1. orthorhombic copper diselenide [Pnnm], (100) surface plane, 7.5 Å thick film: PBEsol mean distance to the closest neighbouring atom 2.369 Å, slab thickness between the outermost nuclei 6.883 Å, shortest interatomic distance d_min 2.350 Å
2. orthorhombic cobalt gold silicide CoAuSi2 [Pmn21]: r²SCAN N(E) within ~0.4 eV of EF 0.358 states/eV per atom
3. monoclinic Zr-Ni-Zn-Al compound Zr2NiZnAl2 [C2/m]: LDA N(E) within ~0.2 eV of EF 0.742 states/eV per atom
4. orthorhombic Pt-Sn compound PtSn4 [Ccce], (001) surface plane, 6.4 Å thick film: PBEsol calculated electronic band gap 0.00 eV; vs expt.: bulk PtSn4 (orthorhombic PtSn4 type, Ccce): band gap = 0 eV (metallic, no gap)
5. C54 TiSi2 [Fddd], Nb substituting for Ti, 25% Nb: vdW-DF-cx N(E) within ~0.4 eV of EF 0.290 states/eV per atom
6. orthorhombic Ta-Nb compound Ta3Nb [Cmmm]: PBE bulk modulus B 189 GPa
7. rhombohedral nickel hafnium oxide NiHfO3 [R-3], neutral Hf vacancy (V_Hf), 40-atom supercell: PBE net μ_spin per cell 12 μ_B, maximum spin magnetic moment on a single atom 1.576 μ_B
8. trigonal Ga2SeS [P-3m1], freestanding sheet, 2 ML: PBE+D3 energy of cleavage 0.29 J/m^2